Ge4LaRh6 [P-6m2], relaxed using the r2SCAN functional
functional: LAK + Boltzmann transport with a constant mean free path
remark: the same calculation in r2SCAN missed its lab check
initial slope dρ_H/dB of the ordinary Hall resistivity for B ∥ a at 295 K (negative if electron-like): 4.39 ×10⁻¹⁰ m³/C
RH (ordinary, B → 0, B ∥ c, T = 295 K, negative if electron-like): -10.1 ×10⁻¹⁰ m³/C
orientation-averaged normal Hall coefficient at 295 K (low field, negative for n-type conduction): -0.439 ×10⁻¹⁰ m³/C

gaseous SO2H2, name: dihydridodioxosulfur
functional: ωB97X-D3(BJ)
ZPE: 0.793 eV
lowest harmonic vibrational wavenumber: 509 cm^-1
ω_max (harmonic): 2583 cm^-1

trigonal FOY, B incorporated on the F sublattice (B_F)
functional: r2SCAN with HSE06 band edges
remark: an unsure finite-size correction; the host's gap may be too narrow
E(2+/4+) - E_VBM: 4.00 eV
E_CBM - E(2+/4+): 2.64 eV

gaseous [BH2(NMe2)]2
functional: PBE0-D3(BJ)
B-H internuclear separation (center-ligand): 1.207 Å
B-N internuclear separation (center-ligand): 1.597 Å
q(B) of the central atom, IAO: -0.10 e
atoms-in-molecules (AIM) charge of the central B atom: 1.97 e
separation of the two central atoms: 2.175 Å

gaseous H2CS, name: thioformaldehyde
functional: ωB97M-V//ωB97X-D3(BJ)
remark: not checked against measurements
vertical electron affinity: 0.26 eV
adiabatic electron affinity EA_ad: 0.52 eV
anion vertical electron detachment energy (VEDE): 0.66 eV

cyclo[C(CH2CH3)(O)CCCHCHCH]* → CH3CH2C(O)CCCHCHCH* on Mo(321)
functional: harmonic transition-state theory on rev-vdW-DF2
remark: this method missed its lab check on barriers
log10 of the forward rate constant in s⁻¹ at 200 °C: 9.2
log10 of the forward rate constant in s⁻¹ at 300 °C: 9.9
log10 of the forward rate constant in s⁻¹ at 400 °C: 10.4
common logarithm of the rate constant of the back reaction in s⁻¹ at 300 °C: 5.8

Al0.67Sc0.33N in the flat-layer P6_3/mmc-type hexagonal structure (planarity imposed), 8.33% of cation sites occupied by B, in-plane lattice fixed to that of wurtzite (0001) at -2% biaxial strain, one Al28Sc16B4N48 special quasirandom structure
functional: r2SCAN+rVV10
remark: not checked against measurements
unit-cell edge length a: 3.180 Å
lattice constant c: 4.752 Å

a-SiO2 with CH3 bonded to surface Si at 4.1 groups/nm², C atom (in C4F5; bonded to F and 2 C) of reacted hexafluorobutadiene (split into C5H3F5 (with CH3 from the slab, with no bond to the surface) and F (on Si)), 0.69 nm⁻² coverage
functional: PBEsol ΔSCF on r2SCAN+rVV10 geometries
remark: its lab check passed, but had no case like this; one small patch, and a learned potential made the glass; other products may be lower
C 1s BE (vs. E_vac of the adsorbate-free surface, one-point calibration to experiment): 293.58 eV

amorphous In-Ga oxide (In:Ga = 1:1), In atom (bonded to 5 O and 1 H; to 6 O without the defect; 2.03 Å from the defect) at interstitial H (charge -1; as H on metal; nearest metals Ga at 1.7 Å, In at 2.0 Å, In at 2.7 Å, Ga at 3.0 Å and In at 3.6 Å)
functional: LAK on r2SCAN geometries
remark: such values missed their lab check, which had only other elements; a learned potential made the glass; usually not the lowest form at this charge
¹¹⁵In quadrupolar coupling constant C_Q: -260 MHz

Sn occupying Ti sites at the (011) twin plane in C54 TiSi2, solute loading 3.53 atoms nm⁻², a the shortest axis, c the longest
functional: LAK + Landauer transport
remark: the same calculation in r2SCAN missed its lab check on pure metals' clean boundaries; may not be converged
ΔRA relative to the clean boundary: 1.34 fΩ m²
areal resistance: 2.15 fΩ m²
average electron reflection coefficient: 57.0 %
Landauer conductance per unit area: 0.2647 ×10¹⁵ S/m²

amorphous SiBCN with 8 at.% H (Si28B24N54C8H10 model), reaction B-C + NH3 → B-NH2 + H-C of one molecule with one B-C bond, at one 1.55 Å bond taken as typical, where the attacked boron bonds to 2 N and 1 C and the departing carbon to 2 B and 2 Si, making angles of 99°, 111° and 118° with the bond
functional: r2SCAN+rVV10
remark: this method missed its lab check on reaction energies; the glass is a bond-switching model; this glass's gap and easiest reactions may be those of defects
E(product) − E(empty glass) − E(free molecule): 0.00 eV

otherwise H-covered Si(001)-2×1, reaction SiH2Cl2(g) → SiHCl2* + H* (dissociative adsorption) at the two atoms of one dimer (bare Si and bare Si), 2.36 nm² cell
functional: transition-state theory on HSE06-D3(BJ)//r2SCAN+rVV10 with a ωB97M-V cluster correction
remark: r2SCAN+rVV10 missed its lab check on barriers
log₁₀ of the first-order rate constant for reaction from the adsorbed state, in s⁻¹, at 800 °C: 11.3
log₁₀ of the first-order rate constant for reaction from the adsorbed state, in s⁻¹, at 1000 °C: 11.4

interstitial C at the Σ5 (310)[001] symmetric tilt grain boundary in θ-CuAl2, solute in its most stable interstitial site, area per solute 0.91 nm²
functional: DFT-r2SCAN
remark: not checked against measurements
energy of the segregated solute minus that of the solute at an interstitial site in bulk CuAl2: -0.29 eV

bare (-111) surface of monoclinic HfO2, etch step *Hf + *OH + HCl(g) → *Hf-Cl + H2O(g) (HCl turning OH into H2O; once the site has reacted with 1 HCl), 1.31 nm² surface cell
functional: transition-state theory on r2SCAN+rVV10
remark: not checked against measurements; a barrierless path may exist; the products lie above the transition state
log10 of the first-order rate constant in s⁻¹ for reaction of the adsorbed reactant at 25 °C: 10.0
log10 of the first-order rate constant in s⁻¹ for reaction of the adsorbed reactant at 250 °C: 11.0
log10 of the first-order rate constant in s⁻¹ for reaction of the adsorbed reactant at 600 °C: 11.5

amorphous In-Zn oxide (In:Zn = 2:1), In atom (bonded to 5 O at 2.10 to 2.18 Å), defect-free, quenched sample 2
functional: DFT-r2SCAN
remark: such values missed their lab check, which had only other elements; a learned potential made the glass
¹¹⁵In quadrupolar coupling constant C_Q: -108 MHz
EFG asymmetry parameter η: 0.59

interstitial Ni inside the layer in free-standing monolayer 2H-MoTe2
functional: dielectric-dependent range-separated hybrid r2SCAN
most stable charge state for EF at midgap: 0.00 e
maximum stable charge state: 1 e
minimum stable charge state: -1 e

gaseous RuMeF2, name: difluoro(methyl)ruthenium
functional: r2SCAN-D4//ωB97X-D3(BJ)
remark: not checked against measurements
vertical IP: 9.39 eV
vertical electron affinity: 1.63 eV
adiabatic electron affinity EA_ad: 1.74 eV
anion vertical electron detachment energy (VEDE): 1.84 eV

the aqueous cleavage of the Ge-H bond of GeH(GeH3)2-H (a cluster model of germanium) by HF2⁻ with NH4⁺, 3 further explicit waters, etchant at 1 mol/L, its parts already together, direct path with no adduct
functional: ωB97M-V/C-PCM//B3LYP-D4
remark: this method missed its lab check; the change with temperature is unreliable; ωB97M-V's barriers for Ge and SiGe are far above those from measured etch rates
per-bond log10 TST rate (rate in s⁻¹) for 1 M preassociated etchant at T = 80 °C: -10.1

gaseous [NbF5]2
functional: PBE0-D3(BJ)
minimum Nb-F distance from the central atom to a ligand: 1.821 Å
maximum Nb-F distance between the central atom and its ligands: 2.090 Å
q(Nb) of the central atom, IAO: 2.19 e
atoms-in-molecules (AIM) charge of the central Nb atom: 3.16 e
separation of the two central atoms: 3.412 Å

TaC [Fm-3m]
functional: r2SCAN+rVV10 on rescaled r2SCAN geometries
formation energy from the elements: -0.7 eV per atom
experiment: formation enthalpy = -144.1 kJ/mol (compiled thermochemical value)

Fe(NO)2⁻ formation from gaseous Fe(CO)(NO)2 by electron-induced dipolar dissociation with loss of CO⁺
functional: B2GP-PLYP-D3(BJ)//ωB97X-D3(BJ)
remark: not checked against measurements
thermochemical threshold Eth(0 K): 13.77 eV

elementary step *RuCl4 + *BH2 → *RuCl3 + *BH2Cl on the Ru(0001) surface
functional: RPBE//rev-vdW-DF2
remark: this method puts whole depositions too far uphill
ΔEr (each adsorbed species calculated separately): 0.18 eV

YNiGe3 [Cmmm], r2SCAN structure, axes a < c < b
functional: DFT-PBEsol
product of bulk resistivity and electron mean free path for current along a, with constant mean free path: 15.6 ×10⁻¹⁶ Ω m²
product of bulk resistivity and electron mean free path for current along b, with constant mean free path: 50.5 ×10⁻¹⁶ Ω m²
(ρ₀λ)_c, constant mean free path: 16.3 ×10⁻¹⁶ Ω m²
resistivity × mean free path (constant MFP, based on direction-averaged conductivity): 20.6 ×10⁻¹⁶ Ω m²

MgO, missing Mg atom (V_Mg), charge +1, spin 3/2, about C2v symmetry, nucleus: O with 6 Mg at 2.07 to 2.15 Å, 2.95 Å from the atom with the most spin, mean of 4 alike
functional: r2SCAN on HSE06 geometries
remark: HSE06, which gave the structure, may spread the hole too far; in a test radical the isotropic part was over 25% off the all-electron value
isotropic hyperfine parameter a for ¹⁷O: -1.20 MHz
A_dip(¹⁷O) (A∥ = A_iso + 2A_dip): -1.99 MHz